Computed values

3R-CuInO₂ by BLYP (remark: the highest polar mode's) -> TO phonon at Γ 559 cm⁻¹
trirutile ZnSb₂O₆ by r²SCANh -> volume 11.2 Å³ per atom; vs experiment: volume = 11.19 Å³/atom (diffraction)
inverse spinel MgFe₂O₄ (space group No. 74) by HSE06+D3 (remark: D3 may have made this false) -> lattice constant a 5.875 Å, lattice constant b 5.877 Å, lattice constant c 8.292 Å
CsSbS₂ (space group No. 14), based on the r²SCAN-rVV10 crystal structure by G0W0 from r²SCAN, plus r²SCAN's shift by spin-orbit coupling -> calculated least direct gap 3.26 eV
Cd₄P₂I₃ (space group No. 61) by r²SCAN-L -> formation energy -0.44 eV per atom
rock-salt AgCl (space group No. 225) by vdW-DF3-opt2 -> elastic constant C33 74.4 GPa, elastic constant C44 4.7 GPa, elastic constant C66 4.7 GPa; vs experiment: C44 = 6.2 GPa (295 K)
Ti₂CS MAX phase by PBE+D3 -> lattice constant a 3.163 Å, lattice constant c 11.133 Å; vs experiment: a = 3.208, c = 11.21 Å (powder, 298 K, synchrotron X-ray diffraction)
SbF3 (space group Ama2), on the r2SCAN+rVV10 structure by diffusion Monte Carlo -> cohesive energy 3.80 eV per atom; vs experiment: cohesive energy = 3.66 eV per atom (heats of formation)